[r²SCAN] Al2CS (R-3m): calculated lowest direct bandgap = 3.53 eV
[r²SCAN] Mg3InN (Pm-3m): K0 = 77 GPa
[HSE] orthorhombic Al5 As3 S3 (Pmm2, no. 25): calculated bandgap = 2.30 eV
[r2SCAN+U] Na2CuF4 (P21/c): K0 = 56 GPa [observed: bulk modulus 46.1 GPa (neutron powder diffraction to 5 GPa)]
[r²SCAN] orthorhombic intermetallic Rb₃AuPb₄ (Pmmn, no. 59): atomic volume = 41.5 Å3/atom
[r²SCAN] cubic N3 O1 Ti3 (I4̄3m, no. 217), (100) face: vacuum work function = 3.91 eV
[r²SCAN] wurtzite-derived Mg₂SbN₃: r2SCAN electronic dielectric constant = 4.99
[r²SCAN] LiLaNi (Pnma): net magnetic moment μ = 0.00 Bohr magnetons per atom